Compound; Space group; Method; Volume per atom [Å³/atom]; experiment
GaAlP₂; No. 156; SevenNet-0+D3(BJ) (machine-learned potential); 20.2; -
Ca4Li5Al3; P2/m; SevenNet-0 (machine-learned potential); 24.3; -
Ni₃Sn₄; No. 12; PET-OMat-S (machine-learned potential); 18.2; volume 17.86 Å³/atom (diffraction)
SiGe₇; No. 146; GFN1-xTB (tight binding); 22.2; -